Task: estimate the r2SCAN result for orthorhombic Ca5PdAg2 (Pbam, #55).
Answer: spectral extent of optical hyperbolicity 0.00 eV and average interband contribution to Im(ε) in the 800–2500 nm range 37

Task: estimate the r2SCAN result for Ca2Ag4Al5 (Fmmm).
Answer: Ca 3d partial density of states at the Fermi level per eV per Ca atom 0.27, Ag 4d partial density of states at the Fermi level per eV per Ag atom 0.043 and Al 3p partial density of states at the Fermi level per eV per Al atom 0.32

Q: What does r2SCAN give for Ba2SmOsO6 (Fm-3m)?
A: The ΔE to next VB (same spin) is 0.32 eV.

Q: What does r2SCAN give for La2Rh3InGe4 (P-4m2)?
A: The number of electrons in occupied 5s states per In atom is 1.0, the normalized first moment of the occupied In 5s projected density of states about EF is -6.70 eV, the number of electrons in occupied 5p states per In atom is 2.0, the normalized first moment of the occupied In 5p projected density of states about EF is -4.05 eV, the number of electrons in occupied 4s states per Ge atom is 1.3 and the normalized first moment of the occupied Ge 4s projected density of states about EF is -8.93 eV.

Task: estimate the r2SCAN result for Ni2RhZn2 (C2/m).
Answer: optical absorption per unit volume of a small spherical particle in water between 400 and 700 nm 17 μm²/μm³ and optical absorption per unit volume of a small spherical particle in water between 700 and 1350 nm 4.0 μm²/μm³

Task: estimate the r2SCAN result for monoclinic InAl2SnS6 (C2/c, #15).
Answer: B0 65 GPa

Task: estimate the r2SCAN result for Zr2ZnP (Amm2).
Answer: minimum zinc–phosphorus bond distance d_min 2.44 angstrom, minimum zirconium–phosphorus bond distance d_min 2.74 angstrom and minimum zirconium–zinc bond distance d_min 2.74 angstrom

Task: estimate the r2SCAN result for orthorhombic NiPt2Zn8 (Immm, #71).
Answer: interband part of Im ε(ω) at a photon energy of 0.5 eV 70, interband part of Im ε(ω) at a photon energy of 0.75 eV 51, interband part of Im ε(ω) at a photon energy of 1 eV 31, interband part of Im ε(ω) at a photon energy of 1.25 eV 24, interband part of Im ε(ω) at a photon energy of 1.5 eV 34 and interband part of Im ε(ω) at a photon energy of 2 eV 18

Task: estimate the r2SCAN result for monoclinic Sc6GeTe5 (C2/m, #12).
Answer: number of electrons in occupied 3d states per Sc atom 1.9, normalized first moment of the occupied Sc 3d projected density of states about EF -2.66 eV, number of electrons in occupied 4s states per Ge atom 1.4, normalized first moment of the occupied Ge 4s projected density of states about EF -9.03 eV, number of electrons in occupied 4p states per Ge atom 3.4 and normalized first moment of the occupied Ge 4p projected density of states about EF -2.51 eV

Q: What does HSE06 give for monoclinic B4H10 (arachno-tetraborane) (P21/c, #14)?
A: The calculated energy gap is 7.26 eV.

Task: estimate the r2SCAN+U shifted to the HSE06 gap result for rhombohedral CuNi2SbO6 (R3, #146).
Answer: refractive index for 589 nm light polarised normal to the c axis 2.21 and c-axis refractive index at 589 nm 2.16

Task: estimate the r2SCAN result for hcp Tb (P63/mmc).
Answer: B0 41 GPa
In the lab, Tb (P63/mmc) shows a bulk modulus of 38.7 GPa (CRC handbook value).

Task: estimate the r2SCAN+rVV10 result for monoclinic C4H9Cl3Sn (P21/m, #11).
Answer: splitting of the top two valence bands 0.00 eV

Task: estimate the r2SCAN result for tetragonal Hf8Pd3Ag (P4/mmm, #123).
Answer: interband part of Im ε(ω) at a photon energy of 3 eV 17 and interband part of Im ε(ω) at a photon energy of 5 eV 10

Task: estimate the r2SCAN result for LuAM (LuAM).
Answer: effective mass of holes at 2° to the bc-plane normal 8.3 m0, hole effective mass at 2° from the c axis 17 m0 and b-axis hole mass mh,b 26 m0

Q: What does r2SCAN+U+rVV10 give for TlFeCl3 (C2/m)?
A: The largest local spin moment inside an integration sphere is 3.47 μ_B.

Task: estimate the r2SCAN+rVV10 shifted to the HSE06 gap result for orthorhombic Au4AtCl3 (Cmm2, #35).
Answer: calculated absorption onset relative to the band gap 0.67 eV, photon energy at which the direct absorption coefficient reaches 10 μm⁻¹ 3.29 eV, 589 nm absorption coefficient due to k-conserving transitions 0.026 per μm and η_max of an ideal 0.5 μm thick solar cell (direct transitions only) 8.9 %

Q: What does r2SCAN shifted to the HSE06 gap give for triclinic BaAuF6 (P-1, #2)?
A: The index of refraction at 589 nm along a principal axis tilted 40° from b is 1.77, the refractive index at 589 nm nearly parallel to a* is 1.81 and the n at 589 nm along the indicatrix axis 46° from the crystallographic c axis is 2.11.

Task: estimate the r2SCAN result for monoclinic Rb2K3TeO6 (C2/m, #12).
Answer: number of electrons in occupied 5p states per Te atom 1.2, normalized first moment of the occupied Te 5p projected density of states about EF -4.44 eV, number of electrons in occupied 2p states per O atom 5.1 and normalized first moment of the occupied O 2p projected density of states about EF -1.58 eV

Q: What does r2SCAN give for monoclinic Sc5S6 (C2/m, #12)?
A: The elastic shear modulus is 59.7 GPa, the elastic modulus is 146 GPa, the Poisson ratio (ν) is 0.22, the density is 3.31 g cm⁻³, the hydrostatic bulk modulus is 86.6 GPa and the universal anisotropy index (5G_V/GR + KV/KR − 6) is 0.48.

Q: What does r2SCAN give for rhombohedral Sc3AgZn8 (R3m, #160)?
A: The density of electronic states at εF is 0.47 per eV per atom.

Q: What does r2SCAN give for monoclinic RbV3O8 (P21/m, #11)?
A: The b-axis hole mass mh,b is 5.7 m0 and the hole effective mass along the a axis is 6.3 m0.

Task: estimate the r2SCAN result for orthorhombic BaB2O4 (barium borate) (Imma, #74).
Answer: number of electrons in occupied 5p states per Ba atom 5.9, barycentre of the filled part of the Ba 5p band referenced to the valence band edge Ev -10.60 eV, number of electrons in occupied 2p states per B atom 1.0, barycentre of the filled part of the B 2p band referenced to the valence band edge Ev -5.48 eV, number of electrons in occupied 2p states per O atom 5.0 and barycentre of the filled part of the O 2p band referenced to the valence band edge Ev -3.06 eV

Q: What does r2SCAN+rVV10 give for monoclinic K3YNp2S6 (C2/m, #12)?
A: The Np atomic magnetic moment μ(Np) is 3.64 μ_B.

Q: What does r2SCAN give for orthorhombic Ni4GaB (Immm, #71)?
A: The calculated energy gap is 0.00 eV.

Task: estimate the r2SCAN result for orthorhombic ScFeCo (Imma, #74).
Answer: Sc atomic magnetic moment μ(Sc) -0.54 μ_B, Fe atomic magnetic moment μ(Fe) 2.65 μ_B and Co atomic magnetic moment μ(Co) 1.65 μ_B

Task: estimate the r2SCAN result for monoclinic KMgPO4 (magnesium potassium phosphate) (P21/c, #14).
Answer: r2SCAN-calculated gap in the absence of spin-orbit effects 5.38 eV

Task: estimate the r2SCAN result for rhombohedral AcOF (actinium oxyfluoride) (R-3m, #166).
Answer: minimum actinium–oxygen bond distance d_min 2.50 angstrom and minimum actinium–fluorine bond distance d_min 2.67 angstrom

Task: estimate the r2SCAN result for orthorhombic ScZr3Pt2 (Pmc21, #26).
Answer: real part of the dielectric function at 633 nm 1.4 and imaginary part of the dielectric constant at a wavelength of 633 nm 18

Task: estimate the r2SCAN shifted to the HSE06 gap result for tetragonal Cu2CoGeSe4 (I-4, #82).
Answer: zero-frequency electronic refractive index 3.30, clamped-ion dielectric permittivity ε(∞) 10.9, RI at 589 nm 3.99, zero-frequency electronic birefringence Δn(0) 0.044, refractive-index anisotropy at 589 nm 0.672 and photon energy at which the direct absorption coefficient reaches 1 μm⁻¹ 1.48 eV

Q: What does r2SCAN give for tetragonal Ti4VNi3 (P4/mmm, #123)?
A: The largest local spin moment inside an integration sphere is 1.69 μ_B.

Task: estimate the r2SCAN result for orthorhombic AgIn3Sn (Fmmm, #69).
Answer: interband part of Im ε(ω) at a photon energy of 3 eV 6.3 and interband part of Im ε(ω) at a photon energy of 5 eV 1.6